Simulation summary

Calculations on trigonal SSe5Zr3 (space group P3m1) with rVV10 yield an enthalpy of formation of -1.4 eV atom⁻¹.
With r2SCAN+SOC, we obtain for rhombohedral Cl6Na2PbSr (space group R3) a calculated energy gap of 4.1 eV.
Calculations on hexagonal AlSe (space group P63/mmc) with rev-vdW-DF2 yield an enthalpy of formation of -0.5 eV atom⁻¹.
Calculations on trigonal BaCu2Ga2Sr (space group P-3m1) with DFT (PBEsol) yield an enthalpy of formation of -0.2 eV atom⁻¹.
With HSE06 hybrid DFT, we obtain for orthorhombic TaZnZr (space group Imma) (remark: without LO-TO splitting) a highest optical phonon frequency at Γ of 252 cm-1.
Calculations on hexagonal AlC2TiV4 (space group P-6m2) with DFT (PBEsol) (remark: without LO-TO splitting) yield a highest optical phonon frequency at Γ of 710 cm-1.
Calculations on rhombohedral GdO2Sc (space group R-3m) (at a pressure of 8 GPa) with LDA+U+SOC yield a net magnetization of 1.7 μ_B/atom.
Calculations on tetragonal Au3Zr2 (space group P4/nmm) with r2SCAN meta-GGA yield a density of states within about 0.2 eV of the Fermi energy of 0.423 states/eV per atom.
Calculations on tetragonal Ge3O8Si (space group P-4) (+2.4% biaxial (001) strain at constant perpendicular cell length) with DFT (PBEsol) yield a calculated minimum direct band gap of 4.089 eV.
Calculations on tetragonal MgSeTe2Zn2 (space group I-4m2) with HSE06 hybrid DFT yield a calculated energy gap of 2.3 eV.
Calculations on hexagonal AuBa2CuP2 (space group P-6m2) with r2SCAN-L yield a volume of 25 Å3/atom.
Calculations on L12 Ni3Sn (space group Pm-3m) (-1.5% biaxial strain in the (001) plane) with OFR2 yield a volume of 12 Å3/atom. Experiment gives unstrained Ni3Sn (Pm-3m) a volume of 13.03 Å³/atom (diffraction).
With PET-MAD-S 1.6+D3(BJ) (machine-learned potential), we obtain for Bi3InS6 (space group R3m) (+4.5% biaxial strain in the (0001) plane) a strain energy of 30.73 meV atom⁻¹ and a half-trace of the in-plane stress tensor (compression negative) of 4.270 GPa.
With HSEsol, we obtain for Nb2MoRu (space group P4/mmm) a calculated energy gap of 0.0 eV.
Calculations on CdP2Si chalcopyrite (+2% isotropic strain within the (100) plane) with SevenNet-l3i5 (machine-learned potential) yield a strain energy of 4.403 meV atom⁻¹ and a half-trace of the in-plane stress tensor (compression negative) of 1.599 GPa.
With r2SCAN meta-GGA, we obtain for cubic Ca4OTe3 (space group Pm-3m) an electron effective mass m* of 0.37 m_0.
Calculations on tetragonal CuGeInS4 (space group I-4) (+1% isotropic strain within the (100) plane) with DFT (PBEsol) (remark: doubtful) yield an average high-frequency dielectric constant of 7.898 and a polarization-averaged long-wavelength refractive index of 2.810.
Calculations on tetragonal Al2In3P5 (space group I-4m2) (+1% isotropic strain within the (001) plane) with DFT (PBEsol) (remark: doubtful) yield a static ε_r of 13.
Calculations on tetragonal Cu2LaZn2 (space group I4/mmm) (+1% isotropic strain within the (110) plane) with r2SCAN meta-GGA yield an out-of-plane strain normal to (110) of -1.694 %.
With LAK, we obtain for cubic NiPd2Sn (space group Fm-3m) (constrained to the Pd2AgSn lattice) a calculated energy gap of 0.0 eV.
With HSE06 hybrid DFT, we obtain for cubic HgIIn (space group F-43m) a volume of 42 Å3/atom.
Calculations on tetragonal C2GeSi (space group P-4m2) (+1.2% isotropic strain within the (001) plane) with DFT (PBEsol) yield a volume of 11 Å3/atom.
Calculations on tetragonal Fe4HfSi3 (space group P4/mmm) (-2% isotropic strain within the (001) plane) with r2SCAN meta-GGA yield an out-of-plane strain normal to (001) of 1.591 %.
With optB88-vdW, we obtain for MoIr (space group P4/mmm) a lowest ω_opt(Γ) (< 0 if imaginary) of 128.6 cm-1.
With r2SCAN meta-GGA, we obtain for tetragonal LiNi2P2 (space group I4/mmm) (+4.5% isotropic strain within the (001) plane) a lowest ω_opt(Γ) (< 0 if imaginary) of 118.0 cm-1.
With PET-OMat-S (machine-learned potential), we obtain for cubic Cu7Ga (space group Fm-3m) a lowest ω_opt(Γ) (< 0 if imaginary) of 100.9 cm-1.
With DFT (PBEsol), we obtain for tetragonal As2CdPb (space group P-4m2) (remark: metallic, and in good metals electrons carry most of the heat; the lattice part leaves out scattering by electrons, so may be too high) a lowest ω_opt(Γ) (< 0 if imaginary) of 32.58 cm-1, an average κ_L at 300 K of 6.918 W/(m·K), an in-plane (⊥ c) lattice thermal conductivity at 300 K of 7.152 W/(m·K), a c-axis lattice thermal conductivity at 300 K of 6.450 W/(m·K) and a lattice thermal conductivity (κ_xx + κ_yy + κ_zz)/3 at 300 K with one isotope per element of 6.993 W/(m·K).
With PET-MAD-S 1.6 (machine-learned potential), we obtain for monoclinic Hg2Mg4SSe4Te (space group Cm) a volume of 28 Å3/atom.
With r2SCAN meta-GGA, we obtain for orthorhombic Ag3AuLa2 (space group Pmm2) (at a pressure of 4 GPa) a lowest ω_opt(Γ) (< 0 if imaginary) of 55.61 cm-1.
With r2SCAN meta-GGA, we obtain for α-Ti (-2.4% [1-100] uniaxial strain, lateral dimensions fixed) a density of states within about 0.2 eV of the Fermi energy of 0.934 states/eV per atom, a mean Fermi speed of 3.087 10⁵ m/s, a Drude plasma energy ħω_p averaged over directions of 3.950 eV, a mean ρ_0 × λ over crystal directions of 11.86 10⁻¹⁶ Ω m², a strain energy of 6.380 meV atom⁻¹ and a σ (uniaxial, tension positive) of -4.945 GPa. Experiment gives unstrained Ti (P63/mmc) a plasma energy of 2.52 eV (Drude fit by eye to infrared optical constants).
With DFT (PBEsol), we obtain for WP2 (space group C2/m) (-1.5% uniaxial strain along [100]) (remark: without LO-TO splitting) a highest optical phonon frequency at Γ of 508 cm-1. Measurements on unstrained WP2 (C2/m) find a highest zone-centre phonon of 508 cm⁻¹ (single crystal, Raman scattering).
With r2SCAN meta-GGA, we obtain for monoclinic InSSe2Y (space group Cc) a static ε_r of 19.